First-principles data

According to PET-OMat-S (machine-learned potential), TiSi3C4 [P3m1] has an arithmetic mean of the Voigt and Reuss shear moduli of 112.5 GPa, a Young's modulus E in the Hill approximation of 281.7 GPa, an elastic stiffness coefficient c11 of 393.4 GPa, an elastic stiffness coefficient c12 of 101.6 GPa, an elastic stiffness coefficient c13 of 77.32 GPa and an elastic stiffness coefficient c33 of 404.3 GPa.
At the MACE-MPA-0 (machine-learned potential) level, AuBiS2 [P3m1] shows a cell volume per atom of 28.7 Å³/atom.
At the TPSS level, K4Ag2AsBi [Amm2] (+3% biaxial strain in the (001) plane) shows a computed minimum direct band gap of 1.218 eV.
At the GGA-PBEsol level, ordered Cd0.5Zn0.5O [R3m] shows a cell volume per atom of 13.9 Å³/atom.
At the GGA-PBEsol level, Ga4PAs2Sb [P1] (P1 order with 80% unlike pairs) shows a cell volume per atom of 23.3 Å³/atom.
At the GFN1-xTB (tight binding) level, ZrSi3C4 [R3m] (remark: without LO-TO splitting) shows a highest phonon wavenumber at q = 0 (without LO–TO splitting) of 824 cm-1.
At the GGA-PBEsol level, Mn6IrNi [P4/mmm] (remark: doubtful) shows a magnetic moment per atom of 0.07 μB/atom.
According to PET-MAD-S 1.6+D3(BJ) (machine-learned potential), elpasolite Rb2NaYF6 has a cell volume per atom of 17.0 Å³/atom. As measured, it has a volume of 17.59 Å³/atom (diffraction).